When a (010)-oriented surface of SnGe4STe4 (Cm, no. 8) (thickness t = 8.4 Å) is calculated with WC, the calculated band gap is 0.81 eV. When HfZrCl8 (P2) is calculated with HSE06, the calculated band gap is 4.89 eV. We ran GGA-PBE on the (110) surface of HfZrO4 (I41/a) (3.6 Å film) and found that its calculated band gap is 3.74 eV. We ran HSE03 on a 2D sheet of ordered In0.5Ga0.5Te (P6_3mc, no. 186) (2-layer) and found that its calculated band gap is 1.24 eV. When alpha-Ga2O3 (R-3c, no. 167) is calculated with rVV10, the calculated band gap is 2.67 eV. In experiments on Ga2O3 (R-3c), the band gap is 5.1 eV (α, corundum). We ran LAK on a (110)-oriented surface of YSc4N5 (I4/m, no. 87) (thickness t = 15.3 Å) and found that its calculated band gap is 0.81 eV. We ran GGA-PBE on a 2D sheet of ordered InSe0.5S0.5 (P-3m1, no. 164) (3-layer) and found that its calculated band gap is 0.95 eV. When Ba2S3 (I4_1md, no. 109) is calculated with WC, the calculated band gap is 1.53 eV. When a (101)-oriented surface of tetragonal LaOCl (thickness t = 14.2 Å) is calculated with HSE06+D3(BJ)-ATM, the calculated band gap is 5.53 eV. We ran HSE06@PBE on a 2D sheet of ordered In0.25Ga0.75Se (Cm, no. 8) (1-layer-thick film) and found that its calculated band gap is 2.59 eV. We ran r2SCAN+rVV10 on a 2D sheet of PbF4 (I4/mmm, no. 139) (3-layer) and found that its calculated band gap is 2.74 eV. We ran AM05 on alpha-Ca and found that its calculated band gap is 0.00 eV. When it is measured, the band gap is 0 eV (fcc, a metal, no gap). When ordered InP0.8As0.2 (Imm2, no. 44) is calculated with r²SCAN, the calculated band gap is 0.62 eV. We ran GGA-PBEsol on a (11-20)-oriented surface of AuAg (R-3m, no. 166) (thickness t = 7.3 Å) and found that its calculated band gap is 0.00 eV. We ran HSE06 on a 2D sheet of CrPS4 and found that its calculated band gap is 2.38 eV. We ran HSE06@PBE on a 2D sheet of Hf2ZrSe6 (R-3, no. 148) (1-layer-thick film) and found that its calculated band gap is 1.29 eV. We ran HSE06@PBE on WMo3Se6Te2 (Pm, no. 6) and found that its calculated band gap is 1.18 eV. We ran GGA-PBEsol on Hf3Mo2WN6 (P3, no. 143) and found that its calculated band gap is 0.00 eV. When a sheet of GaTeCl (Pnnm) (1 layer) is calculated with HSE06+D3(BJ)-ATM, the calculated band gap is 3.26 eV. When a (10-10)-oriented surface of hexagonal CdTe (thickness t = 8.1 Å) is calculated with HSE06, the calculated band gap is 2.13 eV. In experiments on CdTe (wurtzite, P63mc), the band gap is 1.53 eV (nanostructure, micro-photoluminescence). When a (001)-oriented surface of Si-I (8.2 Å film with H-terminated surfaces) is calculated with HSE06@PBE, the calculated band gap is 2.14 eV. As measured, bulk Si (diamond, Fd-3m) has a band gap of 1.11 eV (298 K). When a (10-10)-oriented film of Li3LaBi2 (approximately 12 Å thick, with Cu on the outermost Li sites) is calculated with HSE06 (remark: doubtful: the step to a band edge, which was taken from another method's bands, may not hold here), the calculated band gap is 0.35 eV. We ran HSE06 on SnPt2Se6 (R-3, no. 148) and found that its calculated band gap is 0.00 eV. We ran HSE06@PBE on a (110)-oriented surface of chalcopyrite LiInSe2 (thickness t = 4.2 Å) and found that its calculated band gap is 3.12 eV. In the lab, bulk LiInSe2 (Pna21) shows a band gap of 2.83 eV (298 K). When high-pressure rhombohedral KO3Cl is calculated with r²SCAN, the calculated band gap is 5.59 eV. As measured, KO3Cl (P21/m) has a band gap of 8.0 eV (reflection and photoemission yield spectra). We ran HSE06@PBE on the (001) surface of RbF (Fm-3m) (8.2 Å film) and found that its calculated band gap is 6.80 eV. As measured, bulk RbF (rock salt, Fm-3m) has a band gap of 10.3 eV (mostly low-temperature values). When a (10-10)-oriented surface of wurtzite AlN (P6_3mc, no. 186) (thickness t = 10.8 Å) is calculated with GGA-PBE, the calculated band gap is 2.70 eV. As measured, bulk AlN (2H wurtzite, P63mc) has a band gap of 6.3 eV (direct). When ordered Sc0.6In0.4N (C2/m, no. 12) is calculated with RPBE, the calculated band gap is 1.65 eV. When Ga2Se3 (P6_122, no. 178) is calculated with HSE06@PBE, the calculated band gap is 2.04 eV. Experimentally, Ga2Se3 (β, Cc) has a band gap of 1.96 eV (300 K, indirect, electroabsorption). We ran HSE06@PBE on a (100)-oriented surface of In2AlN3 (Cmc2_1, no. 36) (thickness t = 10.3 Å) and found that its calculated band gap is 1.79 eV. We ran PBE0@PBE on ordered Cd0.2Zn0.8Se (Cm, no. 8) and found that its calculated band gap is 2.59 eV. Measurements on Cd0.2Zn0.8Se (alloy, zincblende, F-43m) find a band gap of 2.37 eV (film, 300 K, spectroscopic ellipsometry). When a (10-10)-oriented film of SnCu (approximately 7 Å thick, with Ta on the outermost Sn sites) is calculated with GGA-PBEsol, the calculated band gap is 0.00 eV.